DFT results

- bcc Mo, (110) surface, slab thickness = 11.1 Å: PBEsol surface energy per unit area 3.2 J/m²; vs measured: Mo (Im-3m): mean surface energy = 1.96 J/m² (at melting point)
- V2STe2 (space group P-6m2), (11-20) surface, slab thickness = 5.6 Å: PBEsol net spin moment 0.0 μB/atom
- TaSTe (space group I-4m2), neutral Ta interstitial, 24-atom cell, from the pure elements: r2SCAN energy of formation -1.1 eV
- YScInN3 (space group P3m1): PBE incompressibility 169 GPa
- NaYF4 (space group R-3m), (11-20) surface, 3.8 Å film: PBE electron affinity χ 1.5 eV
- BaSrHfTiO6 (space group Pmmm): PBEsol (remark: doubtful: it includes the strain energy of another functional's geometry) energy of mixing ΔE_mix (reference states: BaSrTi2O6 and BaSrHf2O6, both in space group Amm2) 11.66 meV atom⁻¹
- SnSi3O8 (space group C2): PBEsol V/N 16 A^3/atom
- ilmenite-type LiAsO3, Cl-for-O substitution, 1/24 substitution: r2SCAN total magnetization of the cell 1 Bohr magnetons, max. atomic spin moment m_s 0.272 Bohr magnetons
- WMoS2Se2 (space group P3m1), Sc-for-Mo substitution, 1/4 substitution: LDA calculated largest energy gap near the Fermi level 0.285 eV, calculated HOMO-LUMO energy gap ΔE_HL 0.000 eV; vs measured: WMoS2Se2 (alloy, P63/mmc): optical gap = 1.74 eV (nanostructure, UV-Vis absorbance)
- HfZrN (space group Pmn21), (100) surface, slab thickness = 8.2 Å: r2SCAN (remark: doubtful: it includes the strain energy of another functional's geometry) surface energy per unit area 2.4 J/m²
- SnGeSeTe (space group Pm): r²SCAN+rVV10 Hill shear modulus 16.75 GPa, VRH Young's modulus 41.57 GPa, VRH Poisson's ratio 0.240
- TaNbAsP (space group Imm2), neutral As-on-Ta antisite, 36-atom supercell, referenced to the pure elements: PBEsol energy of formation 3.9 eV